formula; symmetry; system; theory; remark; result; measured
SrGeP2O8; C2/m, No. 12; -; r2SCAN meta-GGA; without LO-TO splitting; highest optical phonon frequency at Γ 1208 cm^-1; -
CdSiTeO6; P312, No. 149; -; r²SCAN0; -; volume per atom 11 A^3/atom; -
VTi3CN3; R3m, No. 160; -; PET-MAD-S 1.6 (machine-learned potential); -; wavenumber of the lowest-lying optical phonon at the Brillouin zone centre (negative if imaginary) 144.9 cm^-1; -
copper aluminum telluride; R3m, No. 160; -; r2SCAN meta-GGA; -; "lattice parameter a 4.284 angstrom; c 20.80 angstrom; volumetric mass density 5.212 g cm⁻³; mean nearest-neighbour (NN) spacing 2.570 angstrom; minimum first-shell distance around Cu 2.538 angstrom; longest Cu–neighbour distance in the first coordination sphere 2.673 angstrom"; CuAlTe2 (chalcopyrite, I-42d): density 5.5 g/cm³
SrMg2Pt; R3m; -; r²SCAN+SOC; -; calculated bandgap 0.0 eV; -
AlInMgSe2S2; C2, No. 5; -; r²SCAN+D4; -; conduction-band effective mass 0.28 m_e; -
In4PbP4Se; R3m, No. 160; in the unit cell of CdIn4P4Se; HSE06 hybrid DFT; -; "mean nearest-neighbour (NN) spacing 2.556 angstrom; mean distance between the lead site and the 4 closest atoms 2.831 angstrom"; -
Rh3Cr; Pm-3m, No. 221; -; DFT (PBEsol); -; magnetization M 0.3 μB/atom; -
magnesium boron nitride; P4/mmm, No. 123; (001) biaxial strain, ε = +1.5%; r²SCAN0; -; volume per atom 11 A^3/atom; unstrained Mg3BN3 (P63/mmc): volume 12.46 Å³/atom (diffraction)
Ni2ZnSb; Fm-3m, No. 225; in the unit cell of MgNi2Sb; DFT (PBEsol); -; wavenumber of the lowest-lying optical phonon at the Brillouin zone centre (negative if imaginary) 96.00 cm^-1; -
Ga2Y2ScN5; R3m, No. 160; -; HSE06 hybrid DFT; without LO-TO splitting; highest optical phonon frequency at Γ 709 cm^-1; -
H-phase AlTi2C; -; -; HSE06 hybrid DFT; -; volume per atom 14 A^3/atom; -
Au2O3; Fdd2; -; WC; -; volume per atom 13 A^3/atom; volume 12.95 Å³/atom (diffraction)
AuAgSr2O4; C2/m, No. 12; (100) biaxial strain, ε = -0.5%; DFT (PBEsol); -; wavenumber of the lowest-lying optical phonon at the Brillouin zone centre (negative if imaginary) 57.81 cm^-1; -
Sn5SSe3Te; R3m, No. 160; -; TM; doubtful: it includes the strain energy of another functional's geometry; heat of formation -0.4 eV per atom; -
Zn6Cu2Ag2LuLa; Imm2, No. 44; (010) biaxial strain, ε = -0.8%; r²SCAN+SOC; -; DOS near EF (about ±0.4 eV) 0.433 states/eV per atom; -
cyclohexaselenium (selenium); -; at 8 gigapascals; DFT-LDA; -; wavenumber of the lowest-lying optical phonon at the Brillouin zone centre (negative if imaginary) 106.5 cm^-1; -
BiYNa2O4; P2/m, No. 10; -; r²SCAN+D3(BJ); without LO-TO splitting; highest optical phonon frequency at Γ 486 cm^-1; -
Co3Al2Ge; Cmmm; -; PET-OMat-S (machine-learned potential); -; wavenumber of the lowest-lying optical phonon at the Brillouin zone centre (negative if imaginary) 135.9 cm^-1; -
GaAlIn2Te4; I-42m, No. 121; -; HISS; -; DOS near EF (about ±0.2 eV) 0.101 states/eV per atom; -
Rb2CrF5; P4/mmm; +3% biaxial strain in the (001) plane; HSE06 hybrid DFT; -; "largest normal-mode wavenumber at the simulation cell's Brillouin-zone center 613.5 cm^-1; highest spin moment of any atom 2.567 μ_B; E_strain 4.509 meV/atom; average in-plane stress (tensile positive) 1.167 GPa"; -
SnHfS2Se2; P-1, No. 2; -; HSE06+D3(BJ); -; volume per atom 23 A^3/atom; -
InScY2N4; P4/mmm, No. 123; (001) biaxial strain, ε = -1%; r2SCAN meta-GGA; without LO-TO splitting; highest optical phonon frequency at Γ 496 cm^-1; -
AgZnCa3Ba; Imm2, No. 44; -; r²SCAN+SOC; -; calculated bandgap 0.0 eV; -
MoTaGe2Si2; C2/m, No. 12; -; AM05; doubtful: it includes the strain energy of another functional's geometry; heat of formation -0.4 eV per atom; -
In3HgBa; I-4m2, No. 119; -; HSE06 hybrid DFT; -; volume per atom 30 A^3/atom; -
KScSTe; R3m; -; DFT (PBEsol); -; volume per atom 26 A^3/atom; -
Re4S4Te3Se; R3m; +1% biaxial strain in the (0001) plane, other dimensions held; DFT (PBEsol); without LO-TO splitting; highest optical phonon frequency at Γ 452 cm^-1; -
SrIn2O4; Pnma; +1.6% biaxial strain in the (001) plane, other dimensions held; r²SCAN+D3(BJ); -; "direction-averaged optical dielectric constant 4.246; static refractive index n(0) averaged over directions 2.061"; -
PtK2As2; Cmcm, No. 63; in the unit cell of K2PtP2; DFT (PBEsol); -; wavenumber of the lowest-lying optical phonon at the Brillouin zone centre (negative if imaginary) 26.25 cm^-1; -
W2InScO8; P-3m1, No. 164; -; r2SCAN meta-GGA; -; heat of formation -2.5 eV per atom; -
OsRbCsO2F4; Cm, No. 8; (001) biaxial strain, ε = -3%; r2SCAN meta-GGA; without LO-TO splitting; highest optical phonon frequency at Γ 954 cm^-1; -